According to HISS, UKF6 (R-3) has a theoretical band gap Eg of 6.2 eV.
According to SCAN, Ta4Pd (Fmmm) has a theoretical band gap Eg of 0.0 eV.
According to PET-OMat-S (machine-learned potential), Al4AgNi (P3m1) has a bulk elastic modulus of 98 GPa.
At the SevenNet-l3i5 (machine-learned potential) level, PtRhNiAl3 (P4mm) (-2.4% uniaxial strain along [110]) shows an E(ε) − E(0) of 1.743 meV per atom and a σ (uniaxial, tension positive) of -1.701 GPa.
According to r2SCAN+SOC, Pd3TaTeSe7 (Pm) (+2.4% uniaxial strain along [001]) has a density of states N(E) averaged over approximately EF ± 0.4 eV of 0.369 states/eV per atom.
According to AM05, SnAg2MgSe4 (I-42m) (+1.5% biaxial strain in (110), no Poisson relaxation) (remark: doubtful: the gap is so narrow that the bands may be crossed or inverted) has a theoretical band gap Eg of 0.1 eV.
At the HSE06 hybrid DFT level, Zn4Cd3HgTe8 (R3m) (+2.4% shear, axes [0001] and [1-100]) shows a theoretical band gap Eg of 1.3 eV.
At the DFT-LDA level, CoCuLuBaO5 (P4mm) (remark: doubtful) shows a formation enthalpy of -2.3 eV per atom.
At the r2SCAN meta-GGA level, ZrMn6GaPb5 (P-6m2) (remark: not the ground state) shows a density of states N(E) averaged over approximately EF ± 0.4 eV of 0.753 states/eV per atom, a near-EF spin polarization of -27.64 % and a largest local magnetic moment (spin contribution) of 3.310 μ_B.
According to PET-MAD-S 1.6 (machine-learned potential), Pd2AuTl (P42/mmc) (remark: doubtful: it relaxed to a cell whose proportions differ from the given one's by over 8%) has a V/N of 18 Å³ per atom.
According to HSE06 hybrid DFT, Pb4Zr3O10 (I4/mmm) has a theoretical band gap Eg of 3.2 eV.
According to r2SCAN+SOC, Pd6Si (P4/mmm) (P = 6 GPa) has a theoretical band gap Eg of 0.0 eV.
According to HSE06 hybrid DFT, MgCd4O5 (I4/m) (+2% uniaxial strain along [100]) has a lattice constant c of 4.605 Å, a ρ of 7.325 g/cc, a mean NN distance of 2.231 Å, a minimum first-shell coordination distance d_min of Mg of 2.152 Å, a largest Mg–ligand distance in the first coordination shell of 2.302 Å and an average transverse strain of -0.634 %.
According to DFT (PBEsol), GaNiMg (I4mm) (in the unit cell of MgPdGa) has a bulk elastic modulus of 54 GPa.
At the PET-OMat-S (machine-learned potential) level, InSc2YN4 (Pmmm) shows a formation enthalpy of -1.3 eV per atom.
At the DFT (PBEsol) level, Ge6Si5C5 (Cm) (P = 2 GPa) shows a largest Si–ligand distance in the first coordination shell of 1.943 Å and a volumetric strain of -1.839 %.
According to HSE06 hybrid DFT, MoSr2O5 (I4mm) (in the unit cell of Ba2MoO5) (remark: doubtful) has a mh* (harmonic average over directions) of 3.733 m₀.
At the GFN1-xTB (tight binding) level, IrCo2Ni2Si10 (R3m) (remark: doubtful: it relaxed to a cell whose proportions differ from the given one's by over 8%) shows a V/N of 15 Å³ per atom.
At the r2SCAN meta-GGA level, BaAs3 (C2/m) (under uniaxial strain of -2% in the [001] direction) shows a unit cell dimension a of 10.26 Å, a length of lattice vector b of 7.872 Å, a lattice constant c of 5.976 Å, a ρ of 5.415 g/cc, a mean NN distance of 2.660 Å and a minimum first-shell coordination distance d_min of Ba of 3.272 Å. When BaAs3 (C2/m) is measured, a = 10.162 Å (quoted crystal data, on the paper's own axes).
According to r2SCAN meta-GGA, rock-salt tin monosulfide (Fm-3m) (P = 1.5 GPa) has a unit cell dimension a of 5.764 Å, a ρ of 5.229 g/cc, a mean NN distance of 2.882 Å, a minimum first-shell coordination distance d_min of S of 2.882 Å, a largest S–ligand distance in the first coordination shell of 2.882 Å and a volumetric strain of -2.397 %. Measurements on SnS (Fm-3m) at ambient pressure find a = 5.8 Å (diffraction). Measurements on SnS (herzenbergite, GeS type, Pnma) at ambient pressure find a density of 5.197 g/cm³ (298 K, X-ray diffraction).
At the r2SCAN meta-GGA level, Rh2NbMg (Fm-3m) (remark: doubtful) shows an elastic stiffness coefficient c44 of 78.56 GPa.
At the PET-OMat-S (machine-learned potential) level, Cu5AgRu2 (P3m1) shows a V/N of 13 Å³ per atom.
At the AM05 level, VNbZr2O8F2 (Cm) (remark: doubtful: it includes the strain energy of another functional's geometry) shows a formation enthalpy of -3.0 eV per atom.
At the DFT (PBEsol) level, Ni2MnGa (I4/mmm) (at 10 GPa) shows a unit cell dimension a of 3.669 Å, a lattice constant c of 6.572 Å, a ρ of 9.088 g/cc, a mean NN distance of 2.463 Å, a minimum first-shell coordination distance d_min of Mn of 2.463 Å and a largest Mn–ligand distance in the first coordination shell of 2.594 Å. In experiments on Ni2MnGa (L21, Fm-3m) at ambient pressure, the density is 8.09 g/cm³ (powder, X-ray density from cell 5.835 A, X-ray diffraction). In experiments on Ni2MnGa (non-modulated tetragonal martensite, I4/mmm) at ambient pressure, a = 3.852, c = 6.58 Å.
At the DFT (PBEsol) level, Ni2W (Cmcm) (-1% biaxial strain parallel to (001)) shows a V/N of 12 Å³ per atom.
According to DFT (PBEsol), AgPt4Sr2Sb3 (P-4m2) (under uniaxial strain of -1.5% in the [001] direction) has an E(ε) − E(0) of 0.781 meV per atom and a σ (uniaxial, tension positive) of -0.861 GPa.
At the DFT (PBEsol) level, ordered Mg0.25Cd0.75S (R-3m) shows a formation enthalpy of -0.8 eV per atom.
According to PET-MAD-S 1.6 (machine-learned potential), CuAu2As (P4/mmm) has a formation enthalpy of 0.2 eV per atom.
According to SevenNet-l3i5+D3(BJ) (machine-learned potential), PdCa4S6 (R-3c) has a modulus of rigidity (Hill average) of 24.46 GPa, a polycrystalline Young's modulus (Hill) of 64.28 GPa, an elastic stiffness coefficient c11 of 88.02 GPa, an elastic stiffness coefficient c12 of 45.68 GPa, an elastic stiffness coefficient c13 of 37.91 GPa and an elastic stiffness coefficient c33 of 99.27 GPa.
At the DFT-LDA level, orthorhombic germanium telluride (P = 2 GPa) shows a median optical transition energy E_med of 1.112 eV and a density of states N(E) averaged over approximately EF ± 0.4 eV of 0.194 states/eV per atom.
At the PET-OMat-S (machine-learned potential) level, Ru3W (Imm2) shows a V/N of 14 Å³ per atom.
At the DFT (PBEsol) level, Ba3SrO4 (Amm2) shows an average electron effective mass of 0.44 m₀.